Calculated properties

We ran r2SCAN on LaGdC₄ [Cmmm, orthorhombic] and found that its volume is 15.9 Å³/atom.

We ran r2SCAN+rVV10 on n = 3 Ruddlesden-Popper Ca₄Ti₃O₁₀ and found that its volume is 11.6 Å³/atom.

We ran r2SCAN+rVV10 on CdSiP₂ [I4̄2d, tetragonal] and found that its volume is 21.1 Å³/atom.

When Y₈TiV₇O₃₂ [I4̄, tetragonal] is calculated with B3LYP, the volume is 12.2 Å³/atom.

When La₃Pd₅Si [Imma, orthorhombic] is calculated with r2SCAN, the volume is 21.1 Å³/atom.

When Mg₂InAsN₄ [Pmn2₁, orthorhombic] is calculated with r2SCAN, the volume is 12.8 Å³/atom.

We ran r2SCAN on HfZrO [Pmn2₁, orthorhombic] and found that its volume is 15.6 Å³/atom.

We ran r2SCAN on Ru₂IrO₆ [P321, trigonal] and found that its volume is 10.4 Å³/atom.

We ran r2SCAN+rVV10 on Ga₂Se₅ [C2/c, monoclinic] (spin-paired calculation) and found that its volume is 25.1 Å³/atom.

We ran r2SCAN+rVV10 on AgBiTe [C2/m, monoclinic] and found that its volume is 31.7 Å³/atom.

When Sc₄GeSe₃ [P2/c, monoclinic] is calculated with r2SCAN, the volume is 20.6 Å³/atom.

When HfNbO₄ [I4₁md, tetragonal] is calculated with r2SCAN, the volume is 12.3 Å³/atom.

When Ba₈Zr₇VO₂₄ [I4/mmm, tetragonal] is calculated with r2SCAN0, the volume is 14.3 Å³/atom.

When Mg₁₅Zn₈SnSe₁₆S₈ [P1, triclinic] is calculated with r2SCANh, the volume is 24.1 Å³/atom.

When MnSb2S4 [Pnma] is calculated with r2SCAN+rVV10, the volume is 22.3 Å³/atom. When MnSb2S4 (Pnma) is measured, the volume is 22.45 Å³/atom (diffraction).

When FeCo₄Ni₄ [I4/mmm, tetragonal] is calculated with r2SCAN, the volume is 10.7 Å³/atom.

We ran HSE06+D3 on In7Sb25S48 [Cm] (no spin) and found that its volume is 24.4 Å³/atom.

We ran r2SCAN on GeSi7O16 [P3121] and found that its volume is 12.7 Å³/atom.

When anti-Th3P4-type La₄Bi₃ is calculated with r2SCAN+rVV10, the volume is 34.2 Å³/atom.

We ran r2SCAN on Sc₈In₇RhF₄₈ [R3̄, rhombohedral] and found that its volume is 14.9 Å³/atom.

We ran r2SCAN on half-Heusler YPtBi and found that its volume is 25.1 Å³/atom.

When AgCdInS₃ [Cc, monoclinic] is calculated with r2SCAN+rVV10, the volume is 24.6 Å³/atom.

We ran r2SCAN on LiHf₂N₃ [Immm, orthorhombic] and found that its volume is 11.3 Å³/atom.

We ran r2SCAN on CaPd₃Si₂ [Imma, orthorhombic] and found that its volume is 16.7 Å³/atom.

When Y₃BiS₆ [P2₁, monoclinic] is calculated with r2SCAN, the volume is 24.1 Å³/atom.

When Cd16ZnBe7O24 [Pm] is calculated with r2SCANh, the volume is 12.3 Å³/atom.

When wolframite-type MnMoO₄ is calculated with r2SCANh, the volume is 11.3 Å³/atom. As measured, MnMoO4 (C2/m) has a volume of 14.23 Å³/atom (diffraction).

We ran r2SCAN on Ta₅Al₃B [P6₃/mcm, hexagonal] and found that its volume is 15.6 Å³/atom.

We ran r2SCAN on TaAu [P4/mmm, tetragonal] and found that its volume is 17.3 Å³/atom.

When CdAlSbS [Cc, monoclinic] is calculated with r2SCAN+rVV10, the volume is 26.5 Å³/atom.

We ran r2SCAN on Zr4CN3 [Cmmm] and found that its volume is 12.3 Å³/atom.

We ran r2SCAN on delta′-Ti₂N and found that its volume is 12.6 Å³/atom. When Ti2N (I41/amd) is measured, the volume is 12.58 Å³/atom (diffraction).